According to phonons alone in r2SCAN, at 300 K, CaThBe2Si2 (space group P-3m1) has a mean free path of electrons at 300 K in r2SCAN of 13.6 nm. At the r2SCAN+rVV10 level, ThSnCl₈ (space group C2) shows a volume of 26 Å³/atom. At the HSE06 hybrid DFT level, layered perovskite K₂SrTa₂O₇ shows a volume of 14 Å³/atom. In the lab, it shows a volume of 14.42 Å³/atom (diffraction). At the r2SCAN meta-GGA level, CaCdO₂ (space group I4₁/amd) shows a formation energy of -2.3 eV/atom. According to PET-MAD, anharmonic (SCPH), on a structure that the potential relaxed and DFT didn't, ordered Hf₀.₅Zr₀.₅F₄ (space group P4̄2m) (temperature: 300) has a lowest static frequency in the superlattice at 300 K by SCPH in a learned potential of -18 cm⁻¹, a static frequency of the softest mode that doubles the cell at 300 K by SCPH in a learned potential of 67 cm⁻¹, an anharmonicity σ at 300 K by SCPH in a learned potential of 0.24 and a temperature from which it is stable by SCPH in a learned potential of 550 K. At the the learned potential PET-MAD, at its own relaxed structure and not DFT's level, YZr₃As₄ (space group Pm3̄m) shows a volume in a learned potential, at its own relaxed structure of 21.33 Å³ per atom, a formation energy in a learned potential, at its own relaxed structures of -1.392 eV per atom and an energy above rivals in a learned potential, at its own relaxed structures of 67 meV per atom. According to r2SCAN meta-GGA, EuB6 (space group Pm-3m) has a formation energy of -0.6 eV/atom. According to r2SCAN meta-GGA, K₂UO₄ (space group I4/mmm) has an electronic permittivity by r2SCAN of 3.56. At the r2SCAN+rVV10 level, GaTeCl (space group Pnnm) shows a volume of 29 Å³/atom. Experiment gives it a volume of 28.80 Å³/atom (diffraction). At the r2SCAN meta-GGA level, KBaNbO4 (space group Pnma) shows a formation energy of -2.9 eV/atom. At the DD-r2SCANH with spin-orbit coupling level, NbON (space group Pca2₁) shows an excess of the least direct gap over the band gap by DD-r2SCANH of 0.00 eV. At the r2SCAN meta-GGA level, HfTiH₃ (space group C2/m) shows a volume of 9 Å³/atom. According to rev-vdW-DF2, InBi (space group P4/nmm) has a volume of 30 Å³/atom. In experiments on InBi (P4/nmm), the volume is 29.88 Å³/atom (diffraction). At the r2SCAN meta-GGA level, ScOBr (space group Pmmn) shows an electronic permittivity of 3.82. According to r2SCAN meta-GGA, LaCrO3 (space group Pnma) has a density-of-states mass of the electrons of 3.59 mₑ, an electron mass in the lightest direction of 0.70 mₑ, an electron mass in the heaviest direction of 1.35 mₑ, an electrons' distance to the next band at their edge of 0.07 eV, a density-of-states mass of the holes of 9.67 mₑ and a hole mass in the lightest direction of 4.23 mₑ. At the r2SCAN meta-GGA level, BeIn₂F₄ (space group P2₁/m) shows a volume of 18 Å³/atom. At the r2SCAN meta-GGA level, La₂Bi₃Te₃I₉ (space group Cm) shows a net magnetic moment of 0.0 μB/atom. According to r2SCAN+rVV10, LiAgO (space group I4/mmm) has a change of the mean refractive index with pressure of 10.32 10⁻³ per GPa, a largest stress-optic coefficient of 18.7 per TPa, a largest acousto-optic figure of merit for longitudinal sound of 9.95 10⁻¹⁵ s³/kg and a largest Brillouin figure n⁷p²/ρv of 493.4 10⁻⁹ m² s/kg. At the an independent-particle absorption spectrum (r2SCAN, shifted to HSE06's gap) level, Li₂TiTe₃ (space group C2/m) (gap: HSE06, wavelength: 589, thickness: 500) shows a calculated height of the onset of absorption above the band gap of 0.22 eV, a spread of the onset of absorption between polarisations of 0.19 eV, an absorption coefficient at 589 nm of 28.84 per μm, a limiting solar efficiency of a film 500 nm thick of 16.5 %, a refractive index at 589 nm of 3.15 and a birefringence at 589 nm of 0.371. According to r2SCAN, for the best-conducting or the mean polarisation, Sc₂Hf₂N₂S₃ (space group R3̄m) (wavelength: 633, thickness: 10) (remark: above a zero of ε1 at 1.66 eV that is too damped to count) has an energy of the lowest plasmon for the best-conducting or the mean polarisation of 20.13 eV. At the r2SCAN meta-GGA level, CaNiAsH₂ (space group P6₃/mmc) shows a phonon-limited resistivity at 300 K of 14 μΩ cm. At the r2SCAN meta-GGA level, ZrNiBe4 (space group P-6m2) shows a phonon-limited resistivity at 300 K along the best direction in r2SCAN of 13.13 μΩ cm, a ratio of the highest to the lowest resistivity by direction in r2SCAN of 2.7, a phonon-limited resistivity at 77 K by Ziman's formula in r2SCAN of 2.35 μΩ cm, a rise of the phonon-limited resistivity with temperature at 300 K in r2SCAN of 0.427 % per K, a Drude lifetime of the electrons at 300 K in r2SCAN of 11.2 fs and a plasma energy in r2SCAN of 4.39 eV. At the r2SCAN's bands fitted to HSE06's (with spin-orbit coupling) level, Ga₄As₃SCl (space group Pmn2₁) (temperature: 300, bands: hse06, carriers: electrons, doping: 19) shows a band gap of the bands used, in HSE06 with spin-orbit coupling of 1.48 eV. According to r2SCAN meta-GGA, RuIrInSn₃ (space group R3m) has a density of 9.93 g/cm³, a cohesive energy of 4.43 eV/atom and a states at Fermi level of 0.606 per eV per atom. According to r2SCAN, of the electrons alone, PbClF (space group P31m) has a birefringence of 0.103 and a refractive index of 2.105. Measurements on PbClF (P4/nmm) find a refractive index of 2.15 (single crystal, at 420 nm). According to DFT (PBEsol), Sc5Mo4Ru6 (space group I4/mmm) has a volume of 16 Å³/atom. At the r2SCAN meta-GGA level, HfTi₄Ru₃ (space group Im3̄m) shows a volume of 15 Å³/atom. At the r2SCAN meta-GGA level, Nb₂CN (space group R3̄m) shows a logarithmic mean energy of the phonons that couple in r2SCAN of 23.4 meV, a London penetration depth without defects in r2SCAN of 39 nm, a coherence length without defects in r2SCAN of 67 nm, a spread of the superconducting gap over the Fermi surface in r2SCAN of 23 % and a product of λ and the phonons' mean square energy in r2SCAN of 874 meV². According to r2SCAN meta-GGA, Bi₂O₃ (space group P3̄m1) has a calculated least direct gap of 1.92 eV. When Bi2O3 (β, tetragonal, P-421c) is measured, the band gap is 2.58 eV. At the r2SCAN+rVV10 level, LaHI₂ (space group R3m) shows a density-of-states mass of the electrons of 2.44 mₑ, an electron mass in the lightest direction of 1.81 mₑ, an electron mass in the heaviest direction of 2.48 mₑ, an electrons' distance to the next band at their edge of 0.50 eV, a density-of-states mass of the holes of 3.29 mₑ and a hole mass in the lightest direction of 1.45 mₑ. According to r2SCAN meta-GGA, Li₂ScTl (space group Fm3̄m) has a density of 6.14 g/cm³, an energy above competing phases of 29 meV/atom, a cohesive energy of 2.57 eV/atom and a states at Fermi level of 0.22 per eV per atom. According to r2SCAN meta-GGA, Zn₂As₃Br (space group C2/c) has a mean electron effective mass of 0.31 m_e.